With DFT-r2SCAN, we obtain for Y6F in R-3 (no spin) a formation energy of -0.74 eV per atom.

With r²SCAN, against HSE06's band edges, we obtain for interstitial Al in Ag₃Cu₃P₂S₈ in #1 a defect's donor level, below the conduction-band bottom of 1.38 eV, a defect's acceptor level, above the valence-band top of 0.96 eV and a defect's deepest level, from the nearer band edge of 0.96 eV.

With DFT-r2SCAN, we obtain for Ni₂HTeO₆ in #1 a formation energy of -1.03 eV per atom.

With r²SCAN+rVV10, we obtain for Cs3In2Bi2 in Immm (remark: the magnetic order is undecided) a net magnetic moment of 0.05 μB per atom.

With r²SCAN+U, we obtain for Ca3Mo2O7 in Cmc21 a net magnetic moment of 0.00 μB per atom.

With DFT-PBEsol, we obtain for LiBa₃Ir₂O₉ in #194 a volume of 13.4 Å³ per atom. In experiments on LiBa3Ir2O9 (P63/mmc), the volume is 13.80 Å³/atom (diffraction).

Calculations on CaCu₃V₄O₁₂ in #148 with r²SCAN+U yield a net magnetic moment of 0.05 μB per atom.

Calculations on zinc-blende Sn₀.₅Ge₀.₅ with r²SCAN+rVV10 yield a net magnetic moment of 0.00 μB per atom.

With DFT-r2SCAN, we obtain for a (100)-oriented Ca₄Ti₄O₁₁ surface in #1 an adsorption energy of whole H2 in r2SCAN of -0.08 eV.

Calculations on AcVO₃ in #74 with r²SCAN+U yield a formation energy of -3.26 eV per atom.

With r²SCAN+rVV10, we obtain for TbO(NO₃) in #39 a formation energy of -1.88 eV per atom.

With r²SCAN+rVV10, we obtain for La3AlO6 in Cmc21 a net magnetic moment of 0.00 μB per atom.